Computed values

We ran r²SCAN on Au4SnO4 in P42/n and found that its net magnetization is 0.00 μB per atom. We ran r²SCAN on the (130) surface of BaAu3Cd2 in Cmcm and found that its γ_surf is 0.65 J/m². We ran r²SCAN on a (0 0 1) slab of RbCuHfTe3 in P21/m and found that its γ_surf is 0.24 J/m². When HgZn2Se3 in Imm2 (temperature: 300) is calculated with Boltzmann equation in r2SCAN+rVV10, the κ_l,avg (300 K, phonon BTE, r2SCAN) is 2.14 W m⁻¹ K⁻¹, the ratio of maximum to minimum directional lattice thermal conductivity at 300 K from the Boltzmann transport equation with the r2SCAN functional is 1.62, the mean fractional phonon linewidth at T = 300 K from r²SCAN Boltzmann transport calculations is 3.51 % and the relative coherence contribution to the lattice thermal conductivity at 300 K (BTE, r2SCAN) is 4.97 %. When a (1 0 0) slab of Fe2MnAl in I4/mmm is calculated with r²SCAN, the electron work function is 4.15 eV. We ran Boltzmann equation in r2SCAN on CdZn4Se4S in Imm2 and found that its relative coherence contribution to the lattice thermal conductivity at 300 K (BTE, r2SCAN) is 1.91 %, its ratio of maximum to minimum directional lattice thermal conductivity at 300 K from the Boltzmann transport equation with the r2SCAN functional is 1.35, its smallest eigenvalue of the κ_L tensor at 300 K (r2SCAN-BTE) is 8.19 W m⁻¹ K⁻¹, its mean fractional phonon linewidth at T = 300 K from r²SCAN Boltzmann transport calculations is 1.17 % and its κ_l,avg (300 K, phonon BTE, r2SCAN) is 9.53 W m⁻¹ K⁻¹. We ran r²SCAN on a (30-31) slab of NaAg3Ga2 in P6/mmm and found that its γ_surf is 0.77 J/m². Measurements on InGeTe3 (R-3) find a thermal conductivity of 1.083 W/(m K) (polycrystal, 300 K, less the electrons' part, total conductivity less the Wiedemann-Franz electronic part). We ran Boltzmann equation in r2SCAN+rVV10 on InGeTe3 in P-31m and found that its relative coherence contribution to the lattice thermal conductivity at 300 K (BTE, r2SCAN) is 5.87 %, its ratio of maximum to minimum directional lattice thermal conductivity at 300 K from the Boltzmann transport equation with the r2SCAN functional is 2.95, its lattice thermal conductivity along the least conductive direction at 300 K (dispersion-corrected r2SCAN) is 0.76 W m⁻¹ K⁻¹, its mean relative phonon linewidth at 300 K (dispersion-corrected r2SCAN) is 2.7 % and its κ_l,avg (300 K, phonon BTE, r2SCAN) is 1.75 W m⁻¹ K⁻¹. We ran r²SCAN on Rb2PdTe2 in Immm and found that its mass density is 4.97 g cm⁻³, its formation energy ΔE_cp relative to the most competing phases is -26 meV per atom and its cohesive energy per atom is 2.98 eV per atom. We ran HSE on Cu2ZnGeTe3S in Cm and found that its ΔE_f is -0.35 eV per atom. We ran r²SCAN on CdBeSe2 in I-42d and found that its shear modulus is 30 GPa and its Young modulus is 77 GPa. We ran r²SCAN on a (0 2 3) slab of Er4CdS2 in Cmcm and found that its γ_surf is 1.08 J/m². We ran GGA-PBEsol on Ir3S8 in R-3 and found that its bulk modulus is 120 GPa. We ran r²SCAN on spinel HgCr2O4 (remark: without scattering by spins) and found that its r2SCAN-BTE κ_l ∥ a at 300 K is 9.95 W m⁻¹ K⁻¹, its lattice thermal conductivity along the b axis at 300 K (BTE, r2SCAN) is 9.95 W m⁻¹ K⁻¹, its lattice thermal conductivity κ_L in the c direction at 300 K from the phonon BTE with the r2SCAN functional is 9.95 W m⁻¹ K⁻¹, its directionally averaged lattice thermal conductivity κ_l at 300 K for a monoisotopic composition (Peierls–Boltzmann equation, r2SCAN) is 10.14 W m⁻¹ K⁻¹ and its lattice thermal conductivity along the most conductive direction at 300 K (BTE, r2SCAN) is 9.95 W m⁻¹ K⁻¹. We ran MPB, on r2SCAN with the gap of HSE06 on CdInAsS in Pmn21 and found that its lower wavelength bound of a waveguide's anomalous-dispersion regime is 1790 nm. We ran r²SCAN on Lu2(CN2)3 in R-3c and found that its bulk modulus is 85 GPa.